DFT results

TiHfSSe3 [P3m1]; HSE06 (remark: doubtful: it includes the strain energy of another functional's geometry); enthalpy of formation -1.45 eV per atom
MgCO3 [P321], +1% uniaxial strain along [0001]; MS0; atomic volume 9.5 Å^3/atom [expt.: unstrained MgCO3 (R-3c): volume = 9.29 Å³/atom (diffraction)]
HfZrSbP [R3m]; PBEsol+SOC (remark: doubtful: it includes the strain energy of another functional's geometry); enthalpy of formation -1.10 eV per atom
ferruccite (sodium borofluoride) [Cmcm, no. 63]; PBEsol; enthalpy of formation -2.98 eV per atom [expt.: formation enthalpy = -1774 kJ/mol (single crystal, 298 K)]
CsRb2InBr4 [P2/m], +3.6% uniaxial strain along [010]; r2SCAN; lowest optical-branch frequency at the BZ center (negative for an imaginary mode) -26.56 cm-1; ⟨ε_∞⟩ 2.890; long-wavelength index of refraction (isotropic average) 1.700
titanium carbide Ti3C2 [P-3m1, no. 164]; r2SCAN+SOC; atomic volume 12.1 Å^3/atom
AlB2N3 [Imm2, no. 44], at a pressure of 6 GPa; MN15; computed electronic band gap 6.09 eV
sodium actinium lutetium telluride Na2AcLuTe4 [P2/m, no. 10]; PBEsol; reciprocal of the direction-averaged inverse hole effective mass 0.356 m_e; arithmetic mean of the Voigt and Reuss shear moduli 17.29 GPa; modulus of elasticity (Hill average) 43.45 GPa; polycrystalline Poisson's ratio ν (Hill average) 0.256; longitudinal acoustic velocity (polycrystalline average) 2.949 km s⁻¹
iron cobalt aluminum silicide Fe5CoAl3Si3 [Imm2, no. 44]; LDA (remark: doubtful: it includes the strain energy of another functional's geometry); mixing enthalpy with respect to Fm-3m Co2AlSi and Fm-3m Fe2AlSi -22.53 meV per atom
lithium platinate [C2/m, no. 12], at a pressure of 15 GPa; PBEsol; lowest optical-branch frequency at the BZ center (negative for an imaginary mode) 162.5 cm-1; ⟨ε_∞⟩ 5.530; long-wavelength index of refraction (isotropic average) 2.352
face-centered cubic iridium, +0.8% (111) biaxial strain; r2SCAN+D3(BJ); computed electronic band gap 0.00 eV [expt.: unstrained Ir (fcc, Fm-3m): band gap = 0 eV (a metal, no gap)]
Zr-Ti-Pt compound ZrTiPt [I4mm, no. 107]; PBEsol; computed electronic band gap 0.00 eV